Calculated properties

| Compound | Space group | Case | Functional | Remark | Result | experiment |
|---|---|---|---|---|---|---|
| AlTi2C MAX phase | P6_3/mmc | Ir_Al, 12.5% Ir-doped | r²SCAN | - | lattice constant a 3.039 angstrom; c lattice constant 13.69 angstrom; doped-site bond distance d_avg, averaged over the 12 nearest neighbours 2.929 angstrom; relative change in mean atomic volume -1.226 % | - |
| MgZrRh | Pnma | (001) surface, 8.2 Å film | GGA-PBEsol | - | workfunction 3.48 eV | - |
| GaLiO2 | I-42d | Va_O^{×}, supercell size: 32 atoms, reference: pure elements | MACE-MPA-0+D3(BJ) (machine-learned potential) | - | energy of formation 4.78 eV | - |
| RhPd3Y2Ge4 | C222 | In_Pd (4-fold site), substituted fraction x = 1/9 | r²SCAN+rVV10 | doubtful: it includes the strain energy of another functional's geometry | ΔE_sub 1.50 eV | - |
| CoFe9Mn2 | P-6m2 | - | SevenNet-l3i5 (machine-learned potential) | not the ground state | heat of formation -0.08 eV/atom | - |
| CrLiGe2O6 | C2/c | - | BEEF-vdW | - | maximum site-projected spin moment 2.784 μ_B | CrLiGe2O6 (P21/c): ordered moment 2.33 μB (for Cr) |
| ordered Mg0.5Zn0.5S0.5Se0.5 | R3m | - | r²SCAN | - | lattice constant a 4.008 angstrom; c lattice constant 19.59 angstrom; ρ 3.670 g/cm^3; nearest-neighbor distance averaged over all atoms 2.394 angstrom; minimum atomic pair distance r_min 2.338 angstrom | - |
| GaCa3O | Pm-3m | Pb_Ga, substituted fraction x = 1/7 | SCAN+rVV10 | doubtful: it includes the strain energy of another functional's geometry | ΔE_sub -1.45 eV | - |